Calculated properties

Formula, Symmetry, System, observed, Theory, V/N [Å3/atom]
W4Ru2CoCu, Amm2, +1% uniaxial strain along [001], -, MACE-MPA-0 (machine-learned potential), 14.4
Ba3SrNb2O9, P63/mmc, +3% biaxial strain in the (0001) plane, unstrained Ba3SrNb2O9 (P63/mmc): volume = 16.33 Å³/atom (diffraction), SevenNet-l3i5 (machine-learned potential), 17.9
Sc2FeGa4Sn2, I4/mmm, +1.5% biaxial strain in the (001) plane, -, MACE-MPA-0 (machine-learned potential), 19.7
triclinic CaGe2O5, -, -, volume = 11.35 Å³/atom (diffraction), SevenNet-0 (machine-learned potential), 11.8